Nb3VCN2 (space group Immm); MACE-MPA-0 (machine-learned potential) (remark: without LO-TO splitting); highest-frequency Γ mode without LO–TO splitting: 629 cm^-1
La2PdZnAs2O2 (space group P-4m2); MACE-MPA-0 (machine-learned potential); wavenumber of the lowest-lying optical phonon at the Brillouin zone centre (negative if imaginary): 56.89 cm^-1
Li2CdGeSe2Te2 (space group Fmm2); LDA; atomic volume: 25.9 Å^3/atom
ordered SrS<sub>0.75</sub>Se<sub>0.25</sub> (space group No. 221); r2SCAN; average electron effective mass: 0.41 m₀
Pd<sub>2</sub>InAu (space group No. 123); MS2 (remark: doubtful); average Fermi velocity: 8.373 10⁵ m/s
Rb<sub>2</sub>TeS<sub>2</sub> (space group No. 36); PET-OMat-S (machine-learned potential); wavenumber of the lowest-lying optical phonon at the Brillouin zone centre (negative if imaginary): 34.04 cm^-1
SnIn (space group No. 221); PBEsol+SOC; density of states N(E) averaged over approximately E<sub>F</sub> ± 0.2 eV: 0.546 states/eV per atom; average Fermi velocity: 12.35 10⁵ m/s
Al<sub>4</sub>Zn<sub>2</sub>Ce<sub>2</sub>SiGe (space group No. 38); PBEsol; net spin moment: 0.08 μB/atom
Hg2SnSiAs4 (space group I-4), +2% biaxial strain in the (001) plane; r²SCAN+rVV10; strain energy E<sub>s</sub>: 4.603 meV per atom; average in-plane stress (σ<sub>xx</sub> + σ<sub>yy</sub>)/2 (tensile > 0): 1.387 GPa
Al<sub>3</sub>Pd<sub>4</sub>La (space group No. 166); PET-OMat-S (machine-learned potential); Hill-averaged shear modulus G<sub>H</sub>: 37.41 GPa; Young's modulus (Voigt–Reuss–Hill average): 99.96 GPa; single-crystal elastic constant C11: 171.6 GPa; single-crystal elastic constant C12: 89.60 GPa; single-crystal elastic constant C13: 67.08 GPa; single-crystal elastic constant C33: 136.9 GPa
Zn<sub>3</sub>PbHgS<sub>3</sub>Te<sub>2</sub> (space group No. 8); HSE06; enthalpy of formation: -0.54 eV per atom
BeLiAs (space group No. 129), (100) in-plane biaxial strain of +1.5%; r²SCAN+D3(BJ); atomic volume: 14.5 Å^3/atom; vs lab value: unstrained BeLiAs (P4/nmm): volume = 14.57 Å³/atom (diffraction)
trirutile Bi<sub>2</sub>MgO<sub>6</sub>, (001) in-plane biaxial strain of +0.5%; r2SCAN (remark: without LO-TO splitting); highest-frequency Γ mode without LO–TO splitting: 667 cm^-1
BiCu<sub>3</sub>Te<sub>4</sub> (space group No. 12); LDA; computed E<sub>gap</sub>: 0.00 eV
TiSi<sub>2</sub>C<sub>3</sub> (space group No. 156), (10-10) in-plane biaxial strain of +1%; RS-DDH; computed direct gap E<sub>g</sub>,dir: 1.779 eV
MoY<sub>6</sub>O<sub>12</sub> (space group No. 148); r2SCAN; static ε<sub>r</sub>: 27.6